At the HSE06@PBE level, M'-YTaO4 (P2/c) shows a calculated electronic band gap of 5.93 eV. As measured, it has an optical gap of 5.1 eV (at an unstated temperature, from absorption and luminescence, on a powder).
According to HSE06@PBE, InBPSb (R3m, rhombohedral) ((0001) in-plane biaxial strain of +1.5%) has a calculated electronic band gap of 1.12 eV.
At the HSE06@PBE level, B1 strontium sulfide (under 8 GPa pressure) shows a calculated electronic band gap of 3.18 eV. In the lab, SrS (Fm-3m) at ambient pressure shows a band gap of 4.1 eV (298 K).
At the vdW-DF-cx level, D022 niobium trialuminide (I4/mmm, tetragonal) shows a calculated electronic band gap of 0.00 eV. Experiment gives NbAl3 (phase not stated) a band gap of 0 eV (metallic, no gap).
According to HSE06 hybrid DFT, rutile magnesium fluoride (P4$_{2}$/mnm, tetragonal) has a calculated electronic band gap of 9.33 eV. Experimentally, MgF2 (P42/mnm) has a band gap of 12.4 eV (reflectance).
At the GW (G0W0@PBE) level, galena (lead sulfide) shows a calculated electronic band gap of 0.76 eV. Experimentally, PbS (Fm-3m) has a band gap of 0.4 eV (bulk).
According to GW (G0W0@PBE), magnesium oxide (MgO) (Fm$\bar{3}$m, cubic) has a calculated electronic band gap of 7.16 eV. When MgO (Fm-3m) is measured, the band gap is 7.8 eV.
At the DFT (PBE) level, chalcopyrite silver indium sulfide (I$\bar{4}$2d, tetragonal) shows a calculated electronic band gap of 0.33 eV. As measured, it has a band gap of 1.9 eV (chalcopyrite).
According to DFT (PBE), zincblende aluminum phosphide (sheared by +2.4% between the [110] and [001] axes) has a calculated electronic band gap of 1.54 eV. Experimentally, unstrained AlP (zincblende, F-43m) has a band gap of 2.45 eV (298 K, indirect).
According to HSE06@PBE, delafossite silver indium oxide ((0001) in-plane biaxial strain of +1%) has a calculated electronic band gap of 1.54 eV. Experiment gives unstrained AgInO2 (R-3m) a band gap of 2.0 eV.
At the B3PW91 level, cubic gallium antimonide shows a calculated electronic band gap of 1.04 eV. In experiments on it, the band gap is 0.73 eV (298 K).
According to GW (G0W0@PBE), zinc-blende GaAs (F-43m) (+3% biaxial strain in the (111) plane) (remark: doubtful: the step to a band edge, which was taken from another method's bands, may not hold here) has a calculated electronic band gap of 0.00 eV. Measurements on unstrained GaAs (F-43m) find a band gap of 1.43 eV (bulk).